Calculated properties

At the PBEsol level, ordered Mg0.25Zn0.75O in P3m1 (-2% uniaxial strain along [0001]) shows an electron band mass of 0.20 mₑ. At the PET-OMAD-S+D3(BJ) (machine-learned potential) level, BiSbTe3 in R-3m (+1.5% uniaxial strain along [1-100]) shows an atomic volume of 30.7 Å3/atom. At the PBE level, CaCu5-type LaCo5 in P6/mmm (+0.75% biaxial strain in the (0001) plane) shows an a of 5.074 Å, a cell parameter along the c axis of 3.927 Å, a mass per unit volume of 8.224 g/cc, a mean NN distance of 2.530 Å, a shortest Co–X distance (X in the first shell) of 2.450 Å and a longest Co–neighbour distance in the first coordination sphere of 2.537 Å. In the lab, unstrained LaCo5 (P6/mmm) shows a = 5.109, c = 3.967 Å (293 K, time-of-flight neutron powder diffraction) and a density of 8.03 g/cm³ (X-ray density). According to PBEsol, GaSb in P4/mmm (at 6 GPa) has a frequency of the lowest Γ-point optical mode (negative values denote imaginary frequencies) of 67.03 cm^-1. At the PBEsol level, WTiYbO6 in P4mm shows a DOS near EF (about ±0.2 eV) of 0.777 states/eV per atom. According to PBE, InGaZnO4 in R3m (+1.6% biaxial strain in the (0001) plane) has an energy difference ΔE with respect to the unstrained lattice of 4.568 meV per atom and a mean in-plane normal stress in the tension-positive convention of 3.646 GPa. At the LDA level, CaIrO3 in I4/mcm shows an E_f of -2.08 eV atom⁻¹. At the PBEsol level, MgLi2C2O6 in R-3 shows an E_f of -2.04 eV atom⁻¹. At the PBEsol level, NbZrHfN3 in I4mm shows a DOS near EF (about ±0.2 eV) of 0.380 states/eV per atom. According to LDA, VHfO4 in P21 (spins alternating (010) planes) (remark: doubtful: it includes the strain energy of another functional's geometry) has an energy relative to the solution obtained from ferromagnetic initial spins of 62.63 meV per V atom. According to vdW-DF-cx, In in Im-3m has an atomic volume of 26.8 Å3/atom. Experiment gives In (I4/mmm) a volume of 26.02 Å³/atom (diffraction). At the PET-OMat-S (machine-learned potential) level, AlMo4C3 in P63/mmc (remark: without LO-TO splitting) shows an ω_max(Γ) of 638 cm^-1. At the PBEsol level, Ni2Fe2O in Cmmm (-1.5% uniaxial strain along [001]) shows an atomic volume of 10.5 Å3/atom. According to PBEsol, wurtzite AlSb in P63mc (+2.4% biaxial strain in the (11-20) plane) has a calculated direct band gap of 0.872 eV. In the lab, unstrained AlSb (zincblende, F-43m) shows a smallest direct gap of 2.4 eV. According to LDA (VWN), VNb2HfC4 in R3m has a DOS near EF (about ±0.2 eV) of 0.420 states/eV per atom. At the r2SCAN+D3(BJ) level, 2H-SnS2 in P-3m1 shows an atomic volume of 23.0 Å3/atom.